r2SCAN+rVV10 gives Y4CoPd3Sb4 [P-43m] a modulus of rigidity (G) of 50 GPa and a tensile modulus of 127 GPa.
AMSET (on r2SCAN's bands) gives MgSb2S4 [Pnma] (light: 520, lifetime: 1, gap: HSE06, bands: semilocal) an electron mobility (μ_e) of the cell's absorber of 37.0 cm²/(V s) and a hole mobility in the cell of 11.1 cm²/(V s).
r2SCAN+rVV10 predicts that F1 O3 Sn1 V1 [Pmn21] has a cell volume per atom of 11.5 Å^3/atom.
r2SCAN+rVV10 gives Bi3 Gd1 O6 [P-1] a mass density of 8.55 g/cm3, an E_hull (compound itself excluded from the hull) of 29 meV atom⁻¹ and an atomization energy per atom of 4.85 eV per atom.
DFT (PBEsol) gives zirconium(IV) oxide [Pca21] a cell volume per atom of 11.2 Å^3/atom. In the lab, ZrO2 (Pca21) shows a volume of 11.28 Å³/atom (diffraction).
r2SCAN meta-GGA gives Be2 Co1 [I4/mmm] an enthalpy of formation of -0.19 eV per atom.
r2SCAN meta-GGA predicts that Fe13 Si2 (101) [P-1] has a surface energy γ of 2.35 J m⁻².
r2SCAN+U predicts that Cr1 Ga2 O5 [C2/c] has a maximum local moment m_max of 1.74 μ_B, a saturation magnetization of 0.00 T and an energy gain of the FM state over the most stable alternative spin configuration of -2 meV per magnetic atom.